Crystal, Space group, System, Method, Result, lab value
PdSbPo, P2_13, -, r2SCAN meta-GGA, magnetic moment 0.0 μB/atom, -
KCuH2, R-3m, -, HSE06 hybrid DFT, theoretical band gap 3.3 eV, -
K2PtBr4, P4/mmm, -, r2SCAN+rVV10, volume 32 Å³/atom, -
beta-CdP2, P43212, -, HSE06 hybrid DFT, theoretical band gap 2.1 eV, "band gap = 2.02 eV (single crystal, 293 K)"
CaIrSb, Pnma, -, r2SCAN meta-GGA, volume 22 Å³/atom, -
Ti2IrH2, I4/mmm, -, r2SCAN meta-GGA, formation energy -0.7 eV/atom, -
delafossite AgCrO2, R-3m, -, r2SCAN+U, formation energy -1.7 eV/atom, -
Na2AlSi, P4/nmm, -, r2SCAN meta-GGA, density 1.69 g/cm³; energy above competing phases 28 meV/atom; cohesive energy 2.69 eV/atom; states at Fermi level 0.17 per eV per atom, -
PbCuScS3, P21/m, -, r2SCAN meta-GGA, volume 21 Å³/atom, -
WFeSn, F-43m, -, r2SCAN meta-GGA, volume 17 Å³/atom, -
AgHf4N3, R-3m, -, "PBEsol, Reuss's bound at 300 K", Reuss bulk modulus at 300 K by PBEsol 196 GPa, -
Li7Lu2Ir3, P4/mmm, "wavelength: 633, thickness: 10", "PBEsol, from the optical spectrum", plasma energy of the free electrons 4.71 eV, -